Crystal, Space group, System, Method, Remark, Result, experiment
ordered Cd0.5Zn0.5Te, P-4m2, -, Stillinger-Weber (force field), without LO-TO splitting, highest Γ-point phonon frequency 262 cm-1, -
PtPdTe4, P21/c, -1.2% uniaxial strain along [001], PBEsol, -, strain energy Es 0.984 meV atom⁻¹; axial stress under uniaxial loading (tensile positive) -0.987 GPa, -
Ga2 Ni1 S4, C2/m, "ε_[010] = +0.5%, uniaxial", TPSS, -, highest spin magnetic moment among all atomic sites 1.228 μB, -
orthorhombic MgGeN2, Pna21, +0.75% uniaxial strain along [001], SevenNet-l3i5 (machine-learned potential), -, strain energy Es 0.489 meV atom⁻¹; axial stress under uniaxial loading (tensile positive) 1.741 GPa, -
WC-type MoP, -, "biaxial ε∥ = -1%, (0001) plane", PET-MAD-S 1.6 (machine-learned potential), -, mean atomic volume 14.2 Å³/atom, unstrained MoP (P-6m2): volume 14.35 Å³/atom (diffraction)
NaCl-type AgCl, -, "biaxial ε∥ = +1%, (001) plane", GFN1-xTB (tight binding), -, calculated band gap 1.83 eV, "unstrained AgCl (rock-salt, Fm-3m): band gap 3.2 eV (300 K, indirect)"
S1 Sn1 Te1, -, two-dimensional crystal, PBE, doubtful, E_vac − EF 5.88 eV, -
Al2 Ga1 N2 P1, P2_1, "+3% [100] uniaxial strain, lateral dimensions fixed", HSE06@PBE, -, calculated band gap 3.37 eV, -
CoFe, Pmm2, -2% biaxial strain in the (001) plane, MEAM (force field), -, strain energy Es 12.18 meV atom⁻¹; mean in-plane normal stress in the tension-positive convention -8.878 GPa, -
Co1 Fe2 Ni1, P4mm, -, PBEsol, -, average DOS within approximately ±0.4 eV of the Fermi level 1.076 states/eV per atom; spin polarisation near the Fermi level -66.65 %; highest spin magnetic moment among all atomic sites 2.695 μB, -
Heusler Ru2TiSn, Fm-3m, -, r²SCAN, -, incompressibility 228 GPa, -
BaNbAsO6, P312, -, MACE-MPA-0 (machine-learned potential), -, C44 31.35 GPa; Poisson's ratio (Hill) 0.312; longitudinal acoustic velocity (polycrystalline average) 5.398 km s⁻¹; transverse acoustic velocity vT in polycrystalline form 2.819 km s⁻¹; Debye temperature ΘD from the average sound velocity 377.7 K, -